Calculated properties

| crystal | space group | system | functional | remark | result | experimental value |
|---|---|---|---|---|---|---|
| antiferrodistortive strontium titanate | - | Sc_Ti, 1 in 8 | DFT-r2SCAN | doubtful: the moment doesn't fit the electron count, so bands are partly filled on this k-mesh | M_tot per cell 0.627 μ_B; largest atomic spin magnetic moment 0.036 μ_B | - |
| tetragonal HfPd2In | P4/mmm | Mg_In, under +1.6% of biaxial strain in the (001) plane (on the ordered crystal's own axes), 1 in 8 | DFT-PBEsol | - | a 3.401 Å; c 6.201 Å; average distance from the dopant site to its 14 nearest neighbors 3.062 Å; ΔV/V (per-atom volumes) -0.100 % | - |
| trigonal Rb2LiRhBr6(10-10) slab | P-3m1 | 12.6 Å film | DFT-r2SCAN | - | surface energy σ 0.12 J/m^2 | - |
| tetragonal Nb4N3 | - | Sc_Nb (4-fold site), 1 in 20 | N12 | doubtful: it includes the strain energy of another functional's geometry | substitution energy E_sub -0.56 eV | - |
| triclinic copper tungstate | - | Cr_W, 1 in 4 | DFT-HSE06 | not the ground state; doubtful: the cell isn't fully relaxed | calculated widest gap in the density of states around EF 2.416 eV; calculated HOMO-LUMO energy gap ΔEHL 2.416 eV; M_tot per cell 4 μ_B; largest atomic spin magnetic moment 0.781 μ_B | undoped CuWO4 (triclinic, wolframite-related, P-1): band gap = 2.3 eV (300 K, optical absorption) |
| trigonal GeGaSbSe | P3m1 | - | r2SCAN+D3(BJ) | - | harmonic average of the effective mass of holes over crystal directions 0.257 m₀ | - |
| rhombohedral CoPt2Al4(0001) slab | R-3m | 20.3 Å film | r2SCAN+SOC | doubtful | vacuum work function 4.28 eV | - |
| tetragonal Y3Pd2(100) slab | P4/mbm | 7.7 Å film | DFT-HSE06 | - | calculated Eg 0.00 eV | - |
| monoclinic CaZnTeO5 | C2/c | - | MACE-MPA-0 (machine-learned potential) | without LO-TO splitting | highest optical phonon frequency at Γ 739 1/cm | - |
| tetragonal SrRu2GeAs | I4mm | Fe_Ru, 1 in 10 | MACE-MPA-0 (machine-learned potential) | - | substitution energy E_sub 0.65 eV | - |
| Sc4NS | C2/m | (010) surface, 6.7 Å film | DFT-PBEsol | - | surface energy σ 1.57 J/m^2 | - |
| monoclinic WAlO4 | C2/m | Br_O (site 2 of 3), 1 in 24 | DFT-HSE06 | doubtful: two programs disagree under PBEsol | calculated widest gap in the density of states around EF 1.078 eV; M_tot per cell 1 μ_B | - |
| monoclinic Mo8P5 | Pm | - | DFT (LDA) | - | electronic density of states near the Fermi level (within about 0.4 eV) 0.565 states/eV per atom | - |
| tetragonal ordered Hf1.5Zr0.5Rh | P4mm | - | DFT-r2SCAN | - | electronic density of states near the Fermi level (within about 0.4 eV) 0.726 states/eV per atom | - |
| orthorhombic V2MoMn | Pmma | - | r2SCAN+rVV10 | - | heat of formation -0.11 eV/atom | - |
| monoclinic LiCaGaN2(010) slab | P2_1/c | 13.8 Å film | PBEsol+D3(BJ) | - | calculated Eg 1.87 eV | - |
| hexagonal CuGe(11-20) slab | P6_3/mmc | 11.3 Å film | PET-OMAD-S (machine-learned potential) | - | surface energy σ 1.16 J/m^2 | - |
| tetragonal BaSr2SnO | P4/mmm | - | AM05 | - | heat of formation -1.57 eV/atom | - |
| trigonal Sr2LaFe3O9 | P-3m1 | V_Fe⁰ (site 2 of 2), 45-atom cell | DFT-PBEsol | - | electronic density of states near the Fermi level (within about 0.4 eV) 0.256 states/eV per atom; spin polarization near the Fermi level -48.49 %; M_tot per cell 25.54 μ_B; largest atomic spin magnetic moment 2.924 μ_B | - |
| orthorhombic AgHS | Aem2 | free-standing 2D crystal, 2 layers | r2SCAN+D3(BJ) | - | CBM depth below vacuum 3.47 eV | - |
| A-type yttrium oxide | - | - | DFT (LDA) | - | calculated widest gap in the density of states around EF 4.044 eV; calculated HOMO-LUMO energy gap ΔEHL 4.044 eV | Y2O3 (Ia-3): band gap = 5.6 eV (approximate) |
| rhombohedral Ga4Al4PAs7 | R3 | Sn_Al (site 2 of 2), 1 in 8 | DFT-HSE06 | doubtful: a hybrid seldom loses a moment, so this one has probably kept a false state from its start | M_tot per cell 0.000 μ_B; largest atomic spin magnetic moment 0.000 μ_B | - |
| cubic Ti6ZnSn | Pm-3 | H_i⁰, 32-atom cell, from the pure elements | DFT-PBEsol | - | defect formation energy -0.62 eV | - |
| tetragonal ordered Ba0.8Sr0.2Zn(110) slab | P4/mmm | 5.6 Å film | DFT-HSE06 | - | calculated Eg 0.00 eV | - |